r²SCAN+D3(BJ) run on Sb3GaS4Te2 in Cm finished: formation energy per atom = -0.31 eV/atom
PBE run on Pt2Mo-type Ni2V (remark: doubtful: it includes the strain energy of another functional's geometry) finished: formation energy per atom = -0.23 eV/atom
PBE+D3(BJ) run on rhombohedral tricalcium silicate (remark: doubtful: it includes the strain energy of another functional's geometry) finished: formation energy per atom = -3.13 eV/atom [experimental value: formation enthalpy = -2929 kJ/mol (hatrurite, 298 K)]
PBE run on SSeSn in Imma finished: formation energy per atom = -0.35 eV/atom
rev-vdW-DF2 run on fluorite-type platinum dialuminide finished: formation energy per atom = -0.89 eV/atom [experimental value: formation enthalpy = -252 kJ/mol, or -0.8706 eV/atom (quoted from the de Boer and Pretorius compilations)]
r²SCAN run on ZrVCoSi2 in I-4m2 (remark: doubtful: it includes the strain energy of another functional's geometry) finished: formation energy per atom = -0.59 eV/atom
LDA run on Bi2Te3 (bismuth telluride) in R-3m (remark: doubtful: it includes the strain energy of another functional's geometry) finished: formation energy per atom = -0.20 eV/atom [experimental value: formation enthalpy = -79.21 kJ/mol (powder, 298 K, EMF of concentration cells)]
PBEsol+D3 run on ordered In0.8Al0.2As0.4P0.4Sb0.2 in C2 finished: formation energy per atom = -0.22 eV/atom
MACE-MPA-0 (machine-learned potential) run on Ge2NiPd in P21/m finished: formation energy per atom = -0.37 eV/atom
SCAN run on orthorhombic tin selenide in Pnma, 2D form, 1 layer thick (remark: doubtful: it includes the strain energy of another functional's geometry) finished: formation energy per atom = -0.32 eV/atom
TPSS run on Al6BGa4InSb12 in Cm (remark: doubtful: it includes the strain energy of another functional's geometry) finished: formation energy per atom = -0.04 eV/atom
TPSS run on SnSiO4 in Pmn21 (remark: doubtful: it includes the strain energy of another functional's geometry) finished: formation energy per atom = -2.09 eV/atom